Q: What does r²SCAN+SOC give for a neutral Zn-on-Sc antisite in ScPt2Zn (space group I4/mmm) (32-atom cell, from the pure elements)?
A: The defect formation enthalpy ΔH_f is 1.85 eV.

Task: estimate the PBEsol+DMFT result for a neutral native nitrogen interstitial (N(i)) in orthorhombic NbMoN2 (space group Pmma) (32-site supercell).
Answer: maximum long-time d-shell magnetic moment in the paramagnetic phase 0.120 μB and largest instantaneous d-shell moment m_inst 1.675 μB

Q: What does PET-OMat-S (machine-learned potential) give for rhombohedral CoPtNi5 (space group R3m)?
A: The stiffness matrix element C44 is 78.15 GPa, the ν_H is 0.303, the polycrystalline P-wave velocity is 5.495 km s⁻¹, the transverse sound velocity v_t of the polycrystalline aggregate is 2.922 km s⁻¹ and the Debye temperature derived from elastic moduli is 427.8 K.

Q: What does HSE06+D3(BJ) give for chlorine at the fluorine position (ClF) (next to 1 Au) in monoclinic CuAuF5 (space group C2/c) (on 1 of 20 sublattice sites)?
A: The calculated largest gap near E_F is 3.065 eV, the calculated energy of the lowest unoccupied state relative to the highest occupied state is 3.065 eV, the cell spin magnetic moment is 4 μB and the maximum atom-resolved spin moment is 0.836 μB.

Q: What does r2SCAN meta-GGA give for tetragonal Mg3BN3 (space group P4/mmm)?
A: The lattice parameter along the a axis is 3.085 Å and the cell length c is 7.841 Å.

Q: What does r2SCAN meta-GGA give for a substitutional platinum dopant (PtAu) (site 2 of 2) in monoclinic Au (space group C2/m) (on 1 of 27 sublattice sites)?
A: The lattice parameter along the a axis is 5.016 Å, the cell parameter along the b axis is 2.891 Å, the cell length c is 7.413 Å, the average distance from the impurity site to the 12 nearest atoms is 2.897 Å and the volume change per atom is -0.596 %.

Task: estimate the HSE06 hybrid DFT result for a (0 1 0)-oriented surface of monoclinic GaAl2PSb2 (space group Cm) (8.4 Å thick film).
Answer: γ_surf 0.63 J/m2

Q: What does MS0 give for the (100) surface of VWMoGe6 (space group Fmm2) (7.0 Å film)?
A: The magnetic moment per atom is 0.27 μB/atom.

Task: estimate the HSE06+D3 result for a two-dimensional (2D) nanosheet of monoclinic HfSnSe4 (space group P2_1/m) (thickness of 2 layers).
Answer: cleaving energy 0.23 J/m2

Task: estimate the r2SCAN meta-GGA result for tellurium at the arsenic position (TeAs) (site 2 of 2) in trigonal B3N2As (space group P3m1) (on 1 of 8 sublattice sites).
Answer: average distance from the impurity site to the 4 nearest atoms 2.921 Å and volume change per atom 15.07 %

Task: estimate the MACE-MPA-0 (machine-learned potential) result for orthorhombic Cd4ZnSe2Te3 (space group Imm2).
Answer: ΔH_f -0.54 eV atom⁻¹

Task: estimate the r²SCAN+SOC result for Ni substituting for Cu in Ba2AuCuAs2 (space group P-6m2) (1 in 4).
Answer: electronic density of states near the Fermi level (within about 0.4 eV) 0.244 states/eV per atom

Task: estimate the DFT (PBEsol) result for a (1 0 0)-oriented surface of tetragonal La2Pd2Te (space group P4/mbm) (11.7 Å thick film).
Answer: mean distance to the closest neighbouring atom 2.872 Å, film thickness t from the outermost nuclear positions 10.00 Å and shortest nearest-neighbor distance 2.715 Å

Task: estimate the DFT (PBEsol) result for the (10-10) surface of YbNiAl (space group P-62m) (11.4 Å film).
Answer: γ_surf 1.45 J/m2

Task: estimate the r2SCAN meta-GGA result for Sr2CoReO6 (space group P21/c) (remark: not the ground state).
Answer: shortest nearest-neighbor distance 1.905 Å

Q: What does WC give for a (1 0 0)-oriented surface of tetragonal Na3GaI4 (space group I4/mmm) (6.4 Å thick film) (remark: doubtful: it includes the strain energy of another functional's geometry)?
A: The γ_surf is 0.13 J/m2.

Q: What does r2SCAN meta-GGA give for tetragonal Ni5SbGe2S8 (space group P-42m) (middle one of the dopant pairs)?
A: The closest separation of the Sb atom pair is 5.175 Å.

In experiments on YPd3 (Pm-3m), the volume is 16.74 Å³/atom (diffraction).
Q: What does r2SCAN meta-GGA give for L12 YPd3?
A: The average volume per atom is 17.2 Å^3/atom.

Task: estimate the r²SCAN+SOC result for a neutral aluminum vacancy defect (VAl) (site 2 of 10) in trigonal AgAl5 (space group P3m1) (Al-rich limit, 48-atom supercell) (remark: doubtful: it includes the strain energy of another functional's geometry).
Answer: defect formation enthalpy ΔH_f 0.44 eV

Q: What does DFT-LDA give for neutral antisite tellurium on the zinc sublattice (TeZn) in trigonal ZnTe (space group P-3m1) (Zn-rich limit, 36-atom supercell) (remark: doubtful: it includes the strain energy of another functional's geometry)?
A: The defect formation enthalpy ΔH_f is 2.86 eV.

Task: estimate the OFR2 result for the (100) surface of AuSnAs (space group C2) (13.3 Å film) (remark: doubtful: it includes the strain energy of another functional's geometry).
Answer: γ_surf 0.49 J/m2

Q: What does r2SCAN meta-GGA give for a (0 1 0)-oriented surface of orthorhombic TiCo (space group Pnma) (8.1 Å thick film)?
A: The electronic density of states near the Fermi level (within about 0.2 eV) is 0.750 states/eV per atom.

Task: estimate the PET-OMAD-S (machine-learned potential) result for Ta3VW4 (space group P4/mmm) (remark: without LO-TO splitting).
Answer: highest Γ-point phonon frequency 288 cm^-1

Q: What does PBEsol+U give for a neutral S vacancy (site 3 of 3) in CdZn5S3Se3 (space group R3) (24-atom cell)?
A: The calculated largest gap near E_F is 1.313 eV and the calculated energy of the lowest unoccupied state relative to the highest occupied state is 1.313 eV.